Computed values

Formula & Symmetry & System & Functional & Remark & Result & experiment \\
\hline
Cu4S2Te2Ti & #42 & - & HISS & - & hole effective mass mh* harmonically averaged over directions 0.684 m₀; polycrystalline shear modulus in the Voigt-Reuss-Hill approximation 27.82 GPa; isotropic Young's modulus in the Voigt–Reuss–Hill (VRH) scheme 70.64 GPa; highest zone-center phonon frequency of the computed cell 396.0 cm⁻¹; excess enthalpy over a mechanical mixture of I-42m Cu4TiS4 and I-42m Cu4TiTe4 36.77 meV atom⁻¹; polycrystalline Poisson's ratio ν (Hill average) 0.270 & - \\
MoAs (molybdenum monoarsenide) & #187 & - & vdW-DF-cx & - & lowest optical phonon frequency at Γ (imaginary shown as negative) 282.7 cm⁻¹ & - \\
Nb2Te & #129 & - & rVV10 & - & DOS near EF (about ±0.4 eV) 0.704 states/eV per atom; highest zone-center phonon frequency of the computed cell 230.4 cm⁻¹ & - \\
CdRh2Zn & #225 & - & HSE & - & lowest optical phonon frequency at Γ (imaginary shown as negative) 162.5 cm⁻¹ & - \\
Ba2Sn & #139 & - & GGA-PBEsol & - & lowest optical phonon frequency at Γ (imaginary shown as negative) 62.96 cm⁻¹ & - \\
BeTe2Zn & #115 & +1.5% uniaxial strain along [001] & PET-OMAD-S (machine-learned potential) & - & energy relative to the unstrained structure 1.000 meV atom⁻¹; axial stress under uniaxial loading (tensile positive) 0.856 GPa & - \\
AgCu3Pt2 & #156 & - & HSE & - & calculated VBM–CBM gap 0.00 eV & - \\
Al2CaF2O8Si2Sr & #5 & - & GGA-PBEsol & - & ε(0) 9.9 & - \\
AlFe2 & #164 & - & EAM (force field) & - & volume 12.7 Å3/atom & - \\
Bi2NaO6Ta & #146 & - & SevenNet-l3i5 (machine-learned potential) & without LO-TO splitting & highest optical phonon frequency at Γ 697 cm⁻¹ & - \\
cubic spinel zinc orthogermanate & - & - & GGA-PBEsol & - & ε∞ (isotropic average) 4.680; zero-frequency electronic refractive index (directional average) 2.163; optical birefringence (extraordinary minus ordinary) 0.000 & Zn2GeO4 (hexagonal, R-3): refractive index = 1.802 (at 589 nm, along c) \\
In2STe2 & Cc & - & LDA & - & calculated VBM–CBM gap 1.01 eV & - \\
CuPd2Sc3 & #123 & - & HSE & doubtful: the average over energy may be far from the value at the Fermi level itself, and can even change the other way & DOS near EF (about ±0.2 eV) 0.448 states/eV per atom & - \\
MgO & Fm-3m & +1.5% uniaxial strain along [111] & WC & - & volume 9.5 Å3/atom & unstrained MgO (Fm-3m): volume = 9.33 Å³/atom (298 K, diffraction) \\
GaGe2Y & #123 & - & GGA-PBEsol & - & DOS near EF (about ±0.2 eV) 0.358 states/eV per atom; polycrystalline shear modulus in the Voigt-Reuss-Hill approximation 37.25 GPa; isotropic Young's modulus in the Voigt–Reuss–Hill (VRH) scheme 96.86 GPa; C11 119.8 GPa; C12 60.61 GPa; C13 64.12 GPa & - \\
CdMgSSe & #25 & -1.5% biaxial strain in the (001) plane & PET-OMAD-S (machine-learned potential) & - & energy relative to the unstrained structure 3.849 meV atom⁻¹; average of the two in-plane principal stresses (tension taken as positive) -2.105 GPa & - \\
Hf3CN2 & P-62m & - & GGA-PBEsol & - & volume 12.1 Å3/atom & - \\
AsCo4La2Sb3 & #38 & - & r²SCAN+rVV10 & - & E_f -0.58 eV/atom & - \\
AlCu & #141 & - & GGA-PBEsol & - & volume 13.1 Å3/atom & AlCu (C2/m): volume = 14.03 Å³/atom (diffraction) \\
AlCuNiZr & #164 & - & BEEF-vdW & - & E_f -0.48 eV/atom & - \\
AuGaSe2 & C2 & on the lattice of AuInSe2 & GGA-PBEsol & - & average nearest-neighbour interatomic distance 2.480 Å; average distance from the Ga site to its 4 nearest neighbors 2.539 Å & - \\
Ti3In & I4/mmm & +2% uniaxial strain along [001], other dimensions held & r²SCAN & - & DOS near EF (about ±0.2 eV) 0.810 states/eV per atom; ⟨vF⟩ 2.733 10⁵ m/s; energy relative to the unstrained structure 3.758 meV atom⁻¹; axial stress under uniaxial loading (tensile positive) 3.378 GPa & - \\
BaCdMgTe3 & #63 & - & r²SCAN & - & hole effective mass mh* harmonically averaged over directions 0.608 m₀ & - \\
CuAgIn2Se2Te2 & P1 & +1.5% shear strain between [010] and [100] & r²SCAN & without LO-TO splitting & highest optical phonon frequency at Γ 199 cm⁻¹ & - \\
NaZnAsO4 & I-4 & +1% uniaxial strain along [100] & r²SCAN & doubtful: two programs disagree under PBEsol & distance from oxygen to the furthest atom in its first coordination sphere 1.694 Å & - \\
As2B3InSb2 & #38 & - & AM05 & - & DOS near EF (about ±0.2 eV) 0.184 states/eV per atom & - \\
AlCo4Ta & #216 & - & GGA-PBEsol & - & volume 11.7 Å3/atom & - \\
pyrite-type tin(IV) oxide & - & -0.5% uniaxial strain along [111] & HSE & - & lowest optical phonon frequency at Γ (imaginary shown as negative) 113.5 cm⁻¹ & - \\
Ge7Si & #115 & - & HSE & - & volume 22.6 Å3/atom & - \\
NSTa & #166 & - & PBEsol0 & - & calculated VBM–CBM gap 2.14 eV & - \\
Ag7CuP4 & #215 & - & GGA-PBEsol & - & E_f 0.14 eV/atom & - \\
BBr2Cd2O3Rb & #155 & - & HSE & - & calculated VBM–CBM gap 4.05 eV & - \\